DFT results

compound; space group; case; theory; remark; result; measured
Ru₂PtGa₄; I4/mmm, No. 139; -; DFT-r2SCAN; -; mean atomic volume 15.2 Å^3/atom; -
Au3Sn4; C2/m; -; SevenNet-l3i5 (machine-learned potential); -; ΔHf -0.16 eV/atom; -
B8 BaO; -; -; DD-RSH-CAM; -; computed Eg 4.81 eV; BaO (Fm-3m): band gap = 3.95 eV
VNO; P2₁/c, No. 14; -; DFT-r2SCAN; -; average distance from the V site to its 7 nearest neighbors 1.977 Å; -
Mg₃Cu₃S₄Te₂; P3m1, No. 156; -; DFT-r2SCAN; -; lowest Γ-point phonon frequency excluding acoustic modes (imaginary reported as negative) 18.00 cm⁻¹; -
B20 CoSi; P2₁3, No. 198; -1.2% axial strain in the [110] direction; DFT-r2SCAN; without LO-TO splitting; ω_max(Γ) 449 cm⁻¹; unstrained CoSi (B20 cubic, P213): highest zone-centre phonon = 423.4 cm⁻¹ (single crystal, 40 K, inelastic neutron scattering)
CsErS₂; R3̄m, No. 166; -; PET-OMat-S (machine-learned potential); -; mean atomic volume 28.9 Å^3/atom; -
Mg₃Hf₃Ir₃In₂Ga; Imm2, No. 44; -; vdW-DF3-opt1; doubtful; directional harmonic mean hole mass ⟨1/mh*⟩⁻¹ 0.569 m_0; -